{"formula": "Hf2InP", "sg": "P63/mmc", "case": "-0.75% biaxial strain in the (0001) plane", "xc": "SCAN+rVV10", "electronic DOS in a window of about ±0.2 eV centered on the Fermi energy [states/eV per atom]": 0.276}
{"formula": "monoclinic PtV2S6", "sg": "C2/m", "case": "at 1.5 gigapascals", "xc": "HSE12s", "electronic DOS in a window of about ±0.2 eV centered on the Fermi energy [states/eV per atom]": 0.134}
{"formula": "monoclinic NbNi5", "sg": "C2/m", "xc": "HSEsol", "electronic DOS in a window of about ±0.2 eV centered on the Fermi energy [states/eV per atom]": 0.412}
{"formula": "NpRu2Si2", "sg": "I4/mmm", "xc": "LDA (VWN)", "electronic DOS in a window of about ±0.2 eV centered on the Fermi energy [states/eV per atom]": 2.324, "DOS spin polarization near EF [%]": 75.91, "highest spin moment of any atom [μ_B]": 3.298, "lab value": "ordered moment = 1.5 μB (for Np)"}
{"formula": "AuZn2Pb", "sg": "P4/mmm", "xc": "r2SCAN", "electronic DOS in a window of about ±0.2 eV centered on the Fermi energy [states/eV per atom]": 0.347, "⟨vF⟩ [10⁵ m/s]": 10.82}
{"formula": "orthorhombic RuPtCu2Al2", "sg": "Fmm2", "case": "with the lattice vectors of RuCoCu2Al2", "xc": "HSEsol", "electronic DOS in a window of about ±0.2 eV centered on the Fermi energy [states/eV per atom]": 0.514}
{"formula": "monoclinic Sr3MoSe6", "sg": "C2/m", "xc": "revTPSS", "remark": "doubtful: a missing or small moment may come from starting with too little spin, or none", "electronic DOS in a window of about ±0.2 eV centered on the Fermi energy [states/eV per atom]": 0.612}
{"formula": "tetragonal NiFe", "sg": "P42/mmc", "case": "P42/mmc symmetry prior to optimization", "xc": "r2SCAN", "electronic DOS in a window of about ±0.2 eV centered on the Fermi energy [states/eV per atom]": 0.555, "DOS spin polarization near EF [%]": -47.25, "highest spin moment of any atom [μ_B]": 3.017, "lab value": "Fe0.5Ni0.5 (alloy, Fm-3m): ordered moment = 2.6 μB (for Fe, neutron diffraction and magnetometry)"}